Computed values

zinc-blende BP (space group F-43m), +0.8% biaxial strain in the (001) plane by PW91 => volume 12 Å³ per atom [experiment: unstrained BP (F-43m): volume = 11.68 Å³/atom (diffraction)]
rhombohedral Mg6ZnO7 (space group R-3m, rhombohedral), uniaxially strained by +1.6% along [0001] by rigid-ion Morse (force field) => volume 10 Å³ per atom
orthorhombic PtRu3Ge2Si2 (space group Amm2, orthorhombic) by MACE-MPA-0 (machine-learned potential) => volume 14 Å³ per atom
orthorhombic HfZrGe2O8 (space group Pmm2, orthorhombic) by PBE+D3(BJ) => volume 11 Å³ per atom
tetragonal BiTaO4 (space group I4_1/a, tetragonal) by MACE-MPA-0 (machine-learned potential) => volume 14 Å³ per atom [experiment: BiTaO4 (Pnna): volume = 13.72 Å³/atom (diffraction)]
1T-NiTe2 by PBE+D3(BJ) => volume 22 Å³ per atom [experiment: volume = 22.94 Å³/atom (diffraction)]
monoclinic ordered Hf0.25Zr0.75O2 (space group Pm, monoclinic) by GGA-PBE => volume 21 Å³ per atom
cubic ordered Sn0.5Si0.5O2 (space group F-43m, cubic) by r²SCAN => volume 22 Å³ per atom
IrCu2Al3 (space group Fmm2), at 1.5 GPa by revPBE => volume 14 Å³ per atom
hexagonal KSnP (space group P6_3mc, hexagonal) by GGA-PBEsol => volume 29 Å³ per atom
orthorhombic KLaZr2O6 (space group Amm2, orthorhombic) by GGA-PBE => volume 15 Å³ per atom
trigonal NaAgCl2 (space group P-3m1, trigonal) by PET-OMAD-S (machine-learned potential) => volume 21 Å³ per atom
PtIrGeSi (space group Pmn21), -1% uniaxial strain along [010] by CHGNet 0.3.0 (machine-learned potential) => volume 16 Å³ per atom
Nb2InC MAX phase by r²SCAN => volume 16 Å³ per atom
orthorhombic Ag2PdSn (space group Pmm2, orthorhombic) by PW91 => volume 18 Å³ per atom
AuCu2Ti (space group F-43m) by GGA-PBEsol => volume 14 Å³ per atom
hexagonal Pr10Mn3Sb3 (space group P-62m, hexagonal) by GGA-PBE => volume 31 Å³ per atom
orthorhombic ordered InP0.4As0.6 (space group Imm2, orthorhombic), biaxial ε∥ = +1.5%, (010) plane by PET-OMat-S (machine-learned potential) => volume 29 Å³ per atom
trigonal MnZn5O6 (space group P3m1, trigonal), uniaxially strained by +1.5% along [11-20] by GGA-PBE => volume 13 Å³ per atom
Fe2GeSi (space group P-6m2), +2% biaxial strain in the (0001) plane by GGA-PBEsol => volume 13 Å³ per atom
tetragonal MgHg2Te3 (space group I-4m2, tetragonal), uniaxially strained by -1.6% along [110] by GGA-PBEsol => volume 34 Å³ per atom
tetragonal Ta2O5 (space group I4/mmm, tetragonal) by r²SCAN => volume 19 Å³ per atom [experiment: Ta2O5 (Pmmm): volume = 12.73 Å³/atom (diffraction)]
tetragonal AlAg (space group P4/mmm, tetragonal) by PET-OMAD-S (machine-learned potential) => volume 16 Å³ per atom [experiment: AlAg (R-3m): volume = 17.18 Å³/atom (diffraction)]
α-CoSO4, pressure: 4.5 GPa by PBEsol+U => volume 10 Å³ per atom [experiment: CoSO4 (Pnma) at ambient pressure: volume = 11.45 Å³/atom (diffraction)]